{"compound": "zinc-blende boron monophosphide", "space_group": "F4̄3m, No. 216", "method": "GGA-PBE", "theoretical Eg [eV]": 1.24, "experiment": "band gap 2.0 eV (300 K)"}